Q: What does rev-vdW-DF2 give for CaPdTe in No. 187?
A: The bulk modulus is 61 GPa.

Task: estimate the PBEsol result for Hf2TaN2 in No. 166.
Answer: phonon-limited resistivity at 300 K 34.0 μΩ cm

Task: estimate the r2SCAN result for Ca2Au2Ag2SiGe3 in C2.
Answer: volume 19.9 Å³ per atom

Q: What does vdW-DF2 give for TaWTiC3 in R3?
A: The volume is 11.6 Å³ per atom.

Task: estimate the HSE06+D3(BJ) result for Mo2ReSSe5 in No. 8.
Answer: density of states within about 0.2 eV of the Fermi level 0.310 states/eV per atom

Q: What does r2SCAN give for GeSi7 in No. 38?
A: The bulk modulus is 94 GPa.

Q: What does TPSS give for Hg3ZnS4 in No. 160 (remark: doubtful: it includes the strain energy of another functional's geometry)?
A: The formation energy is -0.23 eV per atom.

Task: estimate the rVV10 result for tetragonal CHN (P = 1.5 GPa).
Answer: volume 11.2 Å³ per atom

Task: estimate the PBEsol result for NaIBr6 in No. 148.
Answer: mean distance to the nearest neighbour 2.729 Å, lattice constant c 19.07 Å and mean distance from the Br site to its first shell of neighbours 2.687 Å

Q: What does HSE06 give for Mg3ZnSi2O8 in No. 8 (under uniaxial strain of +3% in the [001] direction)?
A: The calculated band gap is 5.44 eV.

Q: What does HSE06 give for GaAl2N3 in No. 119?
A: The calculated smallest direct gap is 4.585 eV.
As measured, GaAl2N3 (alloy, P63mc) has a band gap of 4.87 eV (film, optical transmittance and reflectance).

Task: estimate the r2SCAN+D3(BJ) result for BaAlGaB2O7 in No. 146.
Answer: mean electronic relative permittivity 2.483, long-wavelength refractive index (mean over directions) 1.576 and birefringence (extraordinary less ordinary index) -0.064

Task: estimate the PBEsol result for Sc2InAl2N5 in R3m.
Answer: lowest optical phonon at the zone centre (negative if imaginary) 104.7 cm⁻¹, mean electronic relative permittivity 8.388 and long-wavelength refractive index (mean over directions) 2.896

Task: estimate the PET-OMAD-S (machine-learned potential) result for Cd8S6SeTe in No. 160 (under uniaxial strain of -1% in the [0001] direction).
Answer: volume 26.1 Å³ per atom

Q: What does r2SCAN give for YTiCu2 in No. 123?
A: The magnetic moment is 0.19 μB per atom.

Task: estimate the revPBE0 result for CdZn3S3Te in Cm.
Answer: calculated band gap 1.92 eV

Task: estimate the optB86b-vdW result for Ru2RhNi in P2/m.
Answer: mean Fermi velocity 3.462 10⁵ m/s

Task: estimate the PBEsol result for MnNi7 in No. 225.
Answer: formation energy -0.03 eV per atom

Task: estimate the r2SCAN+D3(BJ) result for TiS2 (titanium disulfide) in No. 186 (+2.4% (0001) biaxial strain).
Answer: strain normal to the (0001) plane -1.171 %

Task: estimate the TM result for GaAlNP in No. 160 (+1% (0001) biaxial strain).
Answer: energy relative to the unstrained cell 1.953 meV/atom and mean in-plane stress, positive in tension 2.227 GPa

Q: What does r2SCAN give for Hg3ZnSeTe3 in No. 160?
A: The volume is 32.2 Å³ per atom.

Task: estimate the PBEsol result for Ba2Ca2Ag4AsP3 in No. 8.
Answer: bulk modulus 62 GPa

Task: estimate the PBEsol result for Li3NbO4 (lithium orthoniobate) in No. 139 (P = 3 GPa).
Answer: calculated smallest direct gap 1.175 eV

Task: estimate the r2SCAN result for CdGaAlSTe2Se in No. 1.
Answer: highest zone-centre vibration of the computed cell 404.4 cm⁻¹ and energy of mixing from CdGaAlSSe3 and CdGaAlSTe3 in the P1 structure 5.130 meV/atom

Q: What does r2SCAN give for CdZn4O5 in R3m (+1% biaxial strain in the (0001) plane)?
A: The energy relative to the unstrained cell is 1.608 meV/atom and the mean in-plane stress, positive in tension is 2.033 GPa.

Task: estimate the PBEsol result for Cd2HfZn3 in No. 123.
Answer: calculated band gap 0.00 eV

Q: What does MACE-MPA-0+D3(BJ) (machine-learned potential) give for BeCd2O3 in Imm2 (-1.6% biaxial strain in the (001) plane)?
A: The energy relative to the unstrained cell is 2.385 meV/atom and the mean in-plane stress, positive in tension is -1.959 GPa.

Q: What does PET-MAD-S 1.6 (machine-learned potential) give for Sr4SSe3 in No. 47?
A: The formation energy is -2.42 eV per atom.

Q: What does MS-B86bl give for CrIr2 in Fmmm?
A: The volume is 13.1 Å³ per atom.

Task: estimate the HSE06 result for Sn3PO4F3 in No. 146.
Answer: calculated band gap 4.88 eV
In the lab, it shows a band gap of 4.31 eV (powder, 295 K, diffuse reflectance).

Q: What does PBEsol give for YGaO3 in No. 54?
A: The static dielectric constant is 22.3.

Task: estimate the PBEsol result for Ta5MoSi2 in P-4m2 (remark: doubtful).
Answer: resistivity from phonons at 300 K (in the basal plane) 98.23 μΩ cm, resistivity from phonons at 300 K (along c) 142.1 μΩ cm, electron-phonon coupling constant λ 1.050 and electrons' mean free path at 300 K 1.484 nm